wurtzite AlP (space group P63mc), neutral Al-on-P antisite, 36-atom cell / r2SCAN / calculated largest energy gap near the Fermi level: 0.561 eV / calculated HOMO-LUMO energy gap ΔE_HL: 0.136 eV; vs experiment: undoped AlP (F-43m): band gap = 2.5 eV
cubic perovskite rubidium magnesium fluoride, neutral V_{Mg}, 40-atom host supercell / PBE+D3 / calculated largest energy gap near the Fermi level: 7.436 eV / calculated HOMO-LUMO energy gap ΔE_HL: 0.000 eV
Al4Se3S (space group No. 156), Zn_{Al} (site 4 of 4), 1 of 16 replaced / LDA (remark: doubtful: the moment doesn't fit the electron count, so bands are partly filled on this k-mesh) / calculated largest energy gap near the Fermi level: 0.798 eV / calculated HOMO-LUMO energy gap ΔE_HL: 0.000 eV
GeSi3O8 (space group Immm), Ga substituting for Ge, 1 in 4 / PBEsol / calculated largest energy gap near the Fermi level: 3.974 eV / calculated HOMO-LUMO energy gap ΔE_HL: 0.000 eV
TaNbO5 (space group No. 6), Zr_{Nb}, 1 of 4 replaced / WC / calculated largest energy gap near the Fermi level: 2.132 eV / calculated HOMO-LUMO energy gap ΔE_HL: 0.000 eV
LiAlS2 (space group P3m1) / r²SCAN0 / calculated largest energy gap near the Fermi level: 3.776 eV / calculated HOMO-LUMO energy gap ΔE_HL: 3.776 eV
InGaO3 (space group Cm), Hg substituting for In (6-fold site), 1 in 6 / PBE0 (remark: doubtful) / calculated largest energy gap near the Fermi level: 1.952 eV; vs experiment: undoped InGaO3 (β-Ga2O3 type, C2/m): band gap = 3.3 eV (approximate)
thallium tetrafluoroaluminate (TlAlF4) (space group No. 140), Ge_{Al}, 1 of 4 replaced / RPBE / calculated largest energy gap near the Fermi level: 2.104 eV / calculated HOMO-LUMO energy gap ΔE_HL: 0.375 eV